Computed values

ScMoC$_{2}$ [P6$_{3}$/mmc] / PBEsol+DMFT / largest lasting moment of a d shell in the paramagnet 0.118 μB / largest instantaneous moment of a d shell 1.713 μB / mass enhancement of the quasiparticles 1.063
Be$_{2}$CdSSe$_{2}$ [Cmc2$_{1}$], cell parameters taken from Be$_{2}$ZnSSe$_{2}$ / HSE06 (remark: without LO-TO splitting) / highest zone-center phonon frequency 595 cm-1
CsK2Bi [Fm-3m] / PBEsol (remark: without LO-TO splitting) / highest zone-center phonon frequency 105 cm-1
Ba$_{2}$LaTaO$_{6}$ [C2/m] / r2SCAN+D3(BJ) / volume 16 Å³/atom
Ta$_{4}$PdPt$_{5}$ [Amm2] / r2SCAN / calculated band gap 0.0 eV
Mo$_{3}$WN$_{4}$ [P$\bar{6}$m2], uniaxial [11$\bar{2}$0] strain of +1.6% / MGGAC / density of states within about 0.2 eV of the Fermi level 0.526 states/eV per atom
ZrPtPdMg [F$\bar{4}$3m] / LDA / density of states within about 0.2 eV of the Fermi level 0.613 states/eV per atom / mean Fermi velocity 5.437 10⁵ m/s
Ag$_{2}$Ga$_{2}$S$_{3}$Se [R3m] / r2SCAN+rVV10 (remark: doubtful: it includes the strain energy of another functional's geometry) / formation energy -0.2 eV/atom
Mg$_{2}$Ge$_{2}$AsP$_{3}$ [C2] / PET-OMAD-S (machine-learned potential) / formation energy -0.3 eV/atom
H4PbNCl3 [R3], at 8 GPa / GW (G0W0@PBE) / calculated smallest direct gap 3.670 eV
PSF$_{3}$ [Pmn2$_{1}$] / r2SCAN+D3(BJ) / formation energy -2.1 eV/atom
K$_{2}$Pb$_{2}$O$_{3}$ [I2$_{1}$3] / PBEsol / volume 21 Å³/atom; vs lab value: volume 21.31 Å³/atom (diffraction)
Ga$_{2}$AlNP$_{2}$ [Imm2] / SCAN / hole mass (harmonic mean over directions) 0.266 m_e
Ti$_{4}$WZn$_{3}$ [P4/mmm] / PBEsol / elastic constant C33 168.9 GPa / elastic constant C44 86.35 GPa / Poisson's ratio (Hill average) 0.307 / longitudinal speed of sound in a polycrystal 5.301 km/s / transverse speed of sound in a polycrystal 2.796 km/s / elastic Debye temperature 375.9 K
Ag$_{2}$TiF$_{6}$ [P$\bar{3}$1m] / HSE06 (remark: without LO-TO splitting) / highest zone-center phonon frequency 608 cm-1
CaBr3 [P-1] / TASK / calculated band gap 2.6 eV
Ir$_{4}$Mg$_{4}$AlB [C2/m] / r2SCAN / calculated band gap 0.0 eV
PbAg$_{2}$Se$_{2}$ [P$\bar{3}$m1] / BLYP / volume 27 Å³/atom
Sr$_{4}$As$_{2}$HBr [R$\bar{3}$m] / PBEsol / formation energy -1.2 eV/atom
Mg$_{6}$TeS$_{4}$Se [Cm] / r2SCAN / density 2.679 g/cm³ / mean distance to the nearest neighbour 2.490 Å / lattice constant a 7.178 Å / lattice constant b 12.47 Å / lattice constant c 6.657 Å / β of the conventional cell 90.01 °
CsSrInCl$_{6}$ [P312] / r2SCAN / volume 37 Å³/atom
YZrSb$_{2}$ [R$\bar{3}$m] / HSE06 / lowest optical phonon at the zone centre (negative if imaginary) 126.0 cm⁻¹
YCuSe2 [C2/m] / LDA / hole mass (harmonic mean over directions) 0.351 m_e
LiAgPbF$_{6}$ [P312] / BEEF-vdW / volume 15 Å³/atom